PW91 predicts that CoPdCu intermetallic (P-3m1, no. 164) has a magnetic moment per atom of 0.63 μB per atom. vdW-DF gives ZnTaO3 (Pm-3m) a DOS near EF (about ±0.2 eV) of 0.393 states/eV per atom, a Voigt–Reuss–Hill shear modulus of 63.28 GPa, a VRH Young's modulus of 171.0 GPa, a single-crystal elastic constant C11 of 373.9 GPa, a single-crystal elastic constant C12 of 100.9 GPa and a single-crystal elastic constant C44 of 35.64 GPa. r²SCAN+rVV10 predicts that PbSiCTe (R3m, no. 160) (at p = 2 GPa) (remark: doubtful: the gap is so narrow that the bands may be crossed or inverted) has a calculated E_gap of 0.10 eV. GFN1-xTB (tight binding) predicts that ordered InP0.5As0.5 (R3m, no. 160) has a cell volume per atom of 27.3 A^3/atom. SevenNet-0 (machine-learned potential) gives the lead strontium titanium oxide PbSrTi2O6 (P4/mmm, no. 123) a cell volume per atom of 12.4 A^3/atom. PBEsol predicts that ordered Ga0.5Al0.5Sb0.25As0.75 (Amm2, no. 38) has a cell volume per atom of 24.2 A^3/atom. HSE06@PBE predicts that ordered Ga0.5Al0.5Sb (P3m1, no. 156) has a calculated E_gap of 0.79 eV. PBEsol gives cubic antiperovskite Ba3NAs a ρ_calc of 5.291 g/cm^3, an average nearest-neighbor distance ⟨dNN⟩ of 2.922 angstrom, a lattice parameter along the a axis of 5.397 angstrom and a mean distance d_avg of the 12 nearest atoms from the As site of 3.816 angstrom. PET-OMat-S (machine-learned potential) predicts that Re2MoO9 (Cmmm) has a lowest q = 0 optical phonon frequency ν_opt (minus sign if imaginary) of 26.60 cm^-1. PBE gives Ni3Cu3In2 intermetallic (R-3m, no. 166) a ρ_calc of 9.020 g/cm^3, an average nearest-neighbor distance ⟨dNN⟩ of 2.600 angstrom, a lattice parameter along the a axis of 4.247 angstrom, a unit-cell parameter c of 21.09 angstrom and a mean distance d_avg of the 14 nearest atoms from the In site of 2.786 angstrom. PET-MAD-S 1.6 (machine-learned potential) gives InAl6N5As2 (Imm2) a cell volume per atom of 13.8 A^3/atom. PBEsol gives SrPd2AsBi (I4mm) a DOS near EF (about ±0.2 eV) of 0.406 states/eV per atom. PBEsol gives Pd3Ca2Ba2CdO8 (P4/mmm, no. 123) an enthalpy of formation of -1.68 eV/atom. CHGNet 0.3.0 (machine-learned potential) predicts that the platinum nickel silicide Pt5NiSi3 (Amm2, no. 38) ((001)-plane biaxial strain: -1%) (remark: doubtful: it relaxed to a cell whose proportions differ from the given one's by over 8%) has a strain energy Es of 1.614 meV atom⁻¹ and a mean in-plane stress (negative in compression) of -1.695 GPa. MACE-MPA-0 (machine-learned potential) predicts that the sodium cerium oxide NaCeO2 (I41/amd, no. 141) has a lowest q = 0 optical phonon frequency ν_opt (minus sign if imaginary) of 36.60 cm^-1. r2SCAN gives TiAl2NbCo8 intermetallic (P3m1, no. 156) (remark: doubtful) a calculated E_gap of 0.00 eV. PBE gives barium indium niobate (Ba2InNbO6) (P4/mmm, no. 123) ((001)-plane biaxial strain: +1%) (remark: doubtful) a directionally averaged hole effective mass (harmonic mean) of 0.648 m0. revPBE predicts that Ti2O3 (R-3c) (on the lattice of In2O3) (remark: doubtful) has a DOS near EF (about ±0.2 eV) of 0.145 states/eV per atom. HSE06@PBE gives ordered LiGa0.5Al0.5O2 (C2/m, no. 12) a calculated E_gap of 6.30 eV. PBE gives a sheet of GaSe (+3% uniaxial strain in its plane, at right angles to a shortest lattice vector, other dimensions held) an average nearest-neighbor distance ⟨dNN⟩ of 2.488 angstrom, a thickness d from the bottommost to the topmost atom of 4.763 angstrom, a min. Se–1NN distance of 2.505 angstrom and a d_max from Se to its first coordination shell of 2.527 angstrom. PBE gives YTaO4 (C2/m) (-2% uniaxial strain along [100]) a calculated minimum direct band gap of 4.268 eV. Experimentally, unstrained YTaO4 (C2/c) has an optical gap of 5.0 eV (single crystal, absorption edge from Tauc plots of polarized transmittance). LDA gives NiPtAu2 intermetallic (P-6m2, no. 187) a cell volume per atom of 14.7 A^3/atom. PET-OMAD-S (machine-learned potential) predicts that GeSSe (Cc, no. 9) (uniaxial [001] strain of -3%) has a strain energy Es of 2.697 meV atom⁻¹ and a tension-positive uniaxial stress of -0.981 GPa. PBE gives YSc2N3 (C2/m) (+0.5% biaxial strain in the (001) plane) a d_max from Y to its first coordination shell of 2.388 angstrom and a relative change in the (001) interplanar spacing of -0.222 %. PBEsol predicts that Sr3SiSe (P3m1, no. 156) (at p = 1 GPa) (remark: doubtful) has a directionally averaged hole effective mass (harmonic mean) of 0.382 m0. LDA predicts that an atomically thin sheet of InAl5Te3Se3 (+4% equibiaxial in-plane strain) has a directionally averaged hole effective mass (harmonic mean) of 2.131 m0, a strain energy Es of 25.96 meV atom⁻¹ and an avg. in-plane σ2D (tension > 0) of 2.889 N/m. PBE predicts that Na3LiBrCl3 (R3m) has a cell volume per atom of 29.1 A^3/atom. r2SCAN predicts that Hf3SiO8 (C2/m) has a calculated minimum direct band gap of 3.314 eV. PBEsol gives an atomically thin sheet of titanium disulphide (TiS2) (keeping the TiSe2 lattice) a calculated E_gap of 0.20 eV. PBE gives zinc silicon nitride (ZnSiN2) (R-3m, no. 166) (remark: doubtful: it includes the strain energy of another functional's geometry) an enthalpy of formation of -0.26 eV/atom. rigid-ion Morse (force field) gives the calcium titanium tin oxide Ca2TiSnO6 (Fm-3m, no. 225) a lowest q = 0 optical phonon frequency ν_opt (minus sign if imaginary) of -190.2 cm^-1. PBE predicts that matlockite-type BaFI (P4/nmm, no. 129) (uniaxial [110] strain of -1.5%) has a lowest q = 0 optical phonon frequency ν_opt (minus sign if imaginary) of 53.72 cm^-1, an ε∞ (isotropic average) of 3.554 and a directionally averaged long-wavelength refractive index of 1.885.